Calculated properties

With r2SCAN, we obtain for rhombohedral SnAg6F12 (R-3) (remark: the magnetic order is undecided) a maximum local magnetic moment of 0.22 Bohr magnetons, a saturation magnetization of 0.08 T, an abs(P(E_F)) of 100 % and a min(E_non-FM) − E_FM of 4 meV per magnetic atom.
With r2SCAN, we obtain for V6Si2AsSe6 (P1) a maximum local magnetic moment of 1.49 Bohr magnetons, a saturation magnetization of 0.09 T, an abs(P(E_F)) of 2 % and a min(E_non-FM) − E_FM of -29 meV per magnetic atom.
Calculations on orthorhombic MoNbSrKO6 (Fddd) with r2SCAN yield a maximum local magnetic moment of 0.73 Bohr magnetons, a saturation magnetization of 0.00 T, an abs(P(E_F)) of 0.00 % and a min(E_non-FM) − E_FM of -38 meV per magnetic atom.
Calculations on tetragonal CoY (I41/amd) with r2SCAN yield a maximum local magnetic moment of 1.38 Bohr magnetons, a saturation magnetization of 0.00 T, an abs(P(E_F)) of 0.00 % and a min(E_non-FM) − E_FM of -71 meV per magnetic atom. In experiments on CoY (amorphous), the saturation moment per atom is 0.3 μB (film, 4.2 K).
Calculations on monoclinic TaNiN2 (C2/m) with r2SCAN (remark: the magnetic order is undecided) yield a maximum local magnetic moment of 0.89 Bohr magnetons, a saturation magnetization of 0.00 T, an abs(P(E_F)) of 0.00 % and a min(E_non-FM) − E_FM of -1 meV per magnetic atom.
With r2SCAN, we obtain for orthorhombic PdNiCa2NH (Pmmm) (remark: the magnetic order is undecided) a maximum local magnetic moment of 0.47 Bohr magnetons, a saturation magnetization of 0.07 T, an abs(P(E_F)) of 37 % and a min(E_non-FM) − E_FM of 3.3 meV per magnetic atom.
Calculations on trigonal CoMgC (P3m1) with r2SCAN (remark: the magnetic order is undecided) yield a maximum local magnetic moment of 1.91 Bohr magnetons, a saturation magnetization of 0.46 T, an abs(P(E_F)) of 37 % and a min(E_non-FM) − E_FM of 0.0 meV per magnetic atom.
Calculations on hexagonal NiFe3Y6 (P-6m2) with r2SCAN (remark: the magnetic order is undecided) yield a maximum local magnetic moment of 2.46 Bohr magnetons, a saturation magnetization of 0.07 T, an abs(P(E_F)) of 45 % and a min(E_non-FM) − E_FM of -4 meV per magnetic atom.
Calculations on orthorhombic NbLa3S5 (Pnma) with r²SCAN+rVV10 yield a maximum local magnetic moment of 0.93 Bohr magnetons, a saturation magnetization of 0.00 T, an abs(P(E_F)) of 0.00 % and a min(E_non-FM) − E_FM of -39.6 meV per magnetic atom.
With r²SCAN+U, we obtain for triclinic ZrFeF6 (P-1) a maximum local magnetic moment of 3.48 Bohr magnetons, a saturation magnetization of 0.00 T and a min(E_non-FM) − E_FM of -1 meV per magnetic atom.
With r2SCAN, we obtain for trigonal AuPd2Ni2 (P-3m1) a maximum local magnetic moment of 1.06 Bohr magnetons, a saturation magnetization of 0.00 T, an abs(P(E_F)) of 0.00 % and a min(E_non-FM) − E_FM of -9 meV per magnetic atom.
Calculations on rhombohedral Pd7Fe21N6 (R-3) with r2SCAN yield a maximum local magnetic moment of 2.84 Bohr magnetons, a saturation magnetization of 1.83 T, an abs(P(E_F)) of 83 % and a min(E_non-FM) − E_FM of 57 meV per magnetic atom.
Calculations on HfTiSe3 (Pnma) with r²SCAN+rVV10 yield a maximum local magnetic moment of 0.92 Bohr magnetons, a saturation magnetization of 0.00 T, an abs(P(E_F)) of 0.00 % and a min(E_non-FM) − E_FM of -36 meV per magnetic atom.
With r2SCAN, we obtain for triclinic FeSi3 (P-1) (remark: the magnetic order is undecided) a maximum local magnetic moment of 0.71 Bohr magnetons, a saturation magnetization of 0.04 T, an abs(P(E_F)) of 45 % and a min(E_non-FM) − E_FM of -1 meV per magnetic atom.
Calculations on monoclinic Y2La3Si5 (C2/m) with r2SCAN yield a maximum local magnetic moment of 0.16 Bohr magnetons, a saturation magnetization of 0.01 T, an abs(P(E_F)) of 1 % and a min(E_non-FM) − E_FM of -11 meV per magnetic atom.
With r2SCAN, we obtain for ZrFeSn2 (Cmmm) (remark: the magnetic order is undecided) a maximum local magnetic moment of 2.91 Bohr magnetons, a saturation magnetization of 0.39 T, an abs(P(E_F)) of 22 % and a min(E_non-FM) − E_FM of 0.0 meV per magnetic atom.
Calculations on hexagonal Mo4NiMg3N8 (P63/mmc) with r2SCAN yield a maximum local magnetic moment of 1.50 Bohr magnetons, a saturation magnetization of 0.00 T and a min(E_non-FM) − E_FM of -14 meV per magnetic atom.
With r2SCAN, we obtain for orthorhombic SnFe3 (Pmmn) a maximum local magnetic moment of 2.84 Bohr magnetons, a saturation magnetization of 1.66 T, an abs(P(E_F)) of 32 % and a min(E_non-FM) − E_FM of 20 meV per magnetic atom. Measurements on SnFe3 (P63/mmc) find an ordered moment of 2.2 μB (for Fe, saturation magnetisation) and a saturation magnetisation of 1.48 T (300 K).
Calculations on CuMgFeO3 (P2/m) with r²SCAN+U yield a maximum local magnetic moment of 3.99 Bohr magnetons, a saturation magnetization of 0.00 T and a min(E_non-FM) − E_FM of -6 meV per magnetic atom.
With r2SCAN, we obtain for rhombohedral GdIBr (R3m) (remark: the magnetic order is undecided) a maximum local magnetic moment of 7.36 Bohr magnetons, a saturation magnetization of 0.89 T and a min(E_non-FM) − E_FM of 0.0 meV per magnetic atom.
With r²SCAN+U, we obtain for monoclinic VCo2O4 (Cm) a maximum local magnetic moment of 2.53 Bohr magnetons, a saturation magnetization of 0.63 T and a min(E_non-FM) − E_FM of -22 meV per magnetic atom. Measurements on VCo2O4 (spinel, Fd-3m) find a saturation moment per atom of 0.03 μB.
Calculations on orthorhombic Zn2FeHf (Pnma) with r2SCAN (remark: the magnetic order is undecided) yield a maximum local magnetic moment of 2.49 Bohr magnetons, a saturation magnetization of 0.00 T, an abs(P(E_F)) of 0.00 % and a min(E_non-FM) − E_FM of -2 meV per magnetic atom.
With r2SCAN, we obtain for trigonal Cr2Te3 (dichromium tritelluride) (P-31c) a maximum local magnetic moment of 3.36 Bohr magnetons, a saturation magnetization of 0.55 T, an abs(P(E_F)) of 76 % and a min(E_non-FM) − E_FM of 34 meV per magnetic atom. Experiment gives it an ordered moment of 2.6 μB (trigonal, Cr-deficient NiAs-type, for Cr, neutron diffraction) and a net moment of 0.8 μB/atom (from magnetisation measurements).
With r2SCAN, we obtain for rhombohedral Pt4Fe3 (R3) a maximum local magnetic moment of 3.29 Bohr magnetons, a saturation magnetization of 1.29 T, an abs(P(E_F)) of 59 % and a min(E_non-FM) − E_FM of 67 meV per magnetic atom.